[PBEsol] VInO4 (I41/amd, no. 141): formation energy per atom = -2.03 eV atom⁻¹
[r2SCAN] TaRhSr2O6 (P21/c, no. 14): net spin moment = 0.00 μ_B/atom
[PBEsol, of the electrons alone, at long wavelengths] NaAsS2 (Fdd2): index of refraction (n) = 2.984, optical birefringence = 0.463
[r2SCAN] ZrNbSi (I4/mmm): bulk modulus K = 156 GPa
[PBEsol] NiLiN (P-6m2, no. 187): formation energy per atom = -0.06 eV atom⁻¹
[r²SCAN+rVV10] ordered ZnGa2.5Al0.5 (Pm, no. 6): formation energy per atom = 0.06 eV atom⁻¹
[r²SCAN+rVV10, from the optical spectrum] ZnBiF6 (R-3, no. 148): ħω_p (Drude) = 1.94 eV
[r2SCAN] Sc3BSb (Pm-3m): net spin moment = 0.00 μ_B/atom
[PBEsol] Zn2Sr (P6/mmm, no. 191): net spin moment = 0.00 μ_B/atom
[anisotropic Eliashberg theory in r²SCAN] Pt3SrP (P4mm, no. 99): anisotropic Eliashberg Tc (r2SCAN) = 8.3 K [measured: Pt3SrP (antiperovskite-based tetragonal, P4/nmm): superconducting temperature 8.4 K]
[HSE06] AlPO4 (Cc, no. 9): calculated Eg = 7.61 eV [measured: AlPO4 (phase not stated): optical gap 8.1 eV]
[r2SCAN] LaKSiS4 (P21, no. 4): crystal density = 3.02 g/cc, energy relative to competing phases = -49 meV/atom, atomization energy per atom = 4.74 eV atom⁻¹ [measured: LaKSiS4 (monoclinic): density 3.127 g/cm³ (single crystal, from X-ray cell)]
[linear response in PBEsol] Tc2SrP2 (I4/mmm, no. 139): λ = 0.62
[r²SCAN+D4] AgGeTeI (Pmn21): calculated Eg = 0.54 eV
[an independent-particle absorption spectrum (r²SCAN+rVV10, shifted to HSE06's gap)] CsSbS2 (C2/c, no. 15), gap: HSE06, wavelength: 589, thickness: 500: calculated absorption onset offset E_onset − Eg = 0.19 eV, polarization-dependent absorption edge shift = 0.45 eV, optical absorption coefficient α at 589 nm = 0.00 per μm, maximum theoretical power conversion efficiency (PCE) of a solar absorber layer 500 nm thick = 8.3 %, 589 nm refractive index = 2.41, 589 nm birefringence = 0.700
[HSE06 with spin-orbit coupling] Sb2Te2Se (R3m): energy gap Eg from the HSE06 hybrid functional with spin–orbit interaction = 0.20 eV, valence-band-edge spin splitting calculated with HSE06 = 67 meV, Rashba spin-orbit coupling parameter at the top of the valence band in HSE06 = 0.68 eV Å, single-axis spin fraction at the valence band edge in HSE06 = 50 %, HSE06-calculated overall uniaxial share of spin polarisation at the valence band edge = 50 %, HSE06 spin-splitting energy ΔE at the CBM = 46 meV [measured: Sb2Te2Se (alloy, R-3m): band gap 0.42 eV (98 K, FTIR)]
[r2SCAN] GaYGeO5 (P21, no. 4): net spin moment = 0.00 μ_B/atom
[DD-r²SCANH with spin-orbit coupling] ThBa2PoO6 (R-3, no. 148): smallest vertical gap relative to the band gap Eg, both from DD-r2SCANH = 0.00 eV
[PBEsol] Li2WO4·H2O (P1, no. 1): crystal density = 3.81 g/cc
[r²SCAN, of the electrons alone, at long wavelengths] WNbRbO6 (Imma, no. 74): index of refraction (n) = 2.240, optical birefringence = 0.008
[r²SCANh] LuGa3 (Pm-3m): net spin moment = 0.00 μ_B/atom
[derived from a calculation of effective masses (r²SCAN on HSE06+D3's structure, without spin-orbit coupling)] PdSiS3 (Pmma, no. 51): mh* (lightest in-plane direction, r2SCAN) = 0.52 m₀, ratio of maximum to minimum in-plane hole effective mass calculated with r2SCAN = 4.2
[r²SCAN's bands with HSE06's correction to the gap (with spin-orbit coupling)] Zr3I2Br4 (Cm, no. 8), temperature: 300, doping: 20: calculated bandgap including spin-orbit coupling (negative if the bands overlap) = 0.94 eV
[PBEsol, from the optical spectrum] InZr2C MAX phase, wavelength: 450, thickness: 10: ħω_p (Drude) = 3.73 eV